orthorhombic Zr$_3$TiN$_2$(0 1 0) [Amm2, No. 38], 15.4 Å film
functional: DFT (PBEsol)
N(E) within ~0.2 eV of E$_F$: 0.766 states/eV per atom

4H-tin(IV) sulfide, 2D slab, 2 layers
functional: DFT-LDA
VBM depth below vacuum: 6.82 eV
experiment: SnS2 (P-3m1): ionisation energy = 6.44 eV (single crystal, 300 K, slight surface contamination, possible band bending, XPS)

In2Ga6As5N3 [Pm]
functional: DFT (PBEsol)
volume: 18.8 Å³ per atom

rhombohedral Ti$_2$Pt$_2$GeSi(11-20) [R3m, No. 160], 6.2 Å film
functional: DFT (PBEsol)
mean nearest-neighbour (NN) spacing: 2.472 angstrom
film thickness (nucleus to nucleus): 4.385 angstrom
shortest interatomic contact: 2.401 angstrom

tetragonal Hf$_2$ZrSnO$_8$ [I-42m, No. 121]
functional: mBJ
CBM effective mass: 1.37 mₑ

rhombohedral NiClI [R3m, No. 160], 2D slab, 2 layers
functional: MS2
remark: doubtful
VBM depth below vacuum: 4.27 eV

jacobsite (Fe$_2$MnO$_4$)
functional: DFT (PBEsol)
remark: not the ground state; doubtful
volume: 9.6 Å³ per atom
experiment: volume = 10.96 Å³/atom (diffraction)

ZnTiSb2 [R3m], sheet, 2 layers
functional: PBE+D3(BJ)
energy of cleavage: 0.58 J m⁻²

monoclinic SnGe$_2$Si$_3$N$_8$ [Pm, No. 6], neutral Sn$_\text{Si}$ defect (site 3 of 3), 28-atom cell
functional: HSE03
theoretical max. energy gap near E$_F$: 3.317 eV
theoretical electronic gap between occupied and empty levels: 3.317 eV

HfGeO4 [I41/a], (001) surface, 10.4 Å film
functional: DFT (PBE)
E$_{vac}$ − E$_{CBM}$: 3.71 eV

Pb2SnTiO6 [P4mm], In substituting for Sn, 1 in 4
functional: LDA+U
theoretical max. energy gap near E$_F$: 2.230 eV
theoretical electronic gap between occupied and empty levels: 0.000 eV

tetragonal sodium lanthanum titanate [I-42m, No. 121], Nb$_\text{Ti}$ defect, 12.5% Nb
functional: DFT (r2SCAN)
lattice constant a: 5.452 angstrom
lattice parameter c: 7.855 angstrom
⟨d⟩ from the doped site to its 6 NNs: 1.974 angstrom
ΔV/V (per-atom volumes): 1.252 %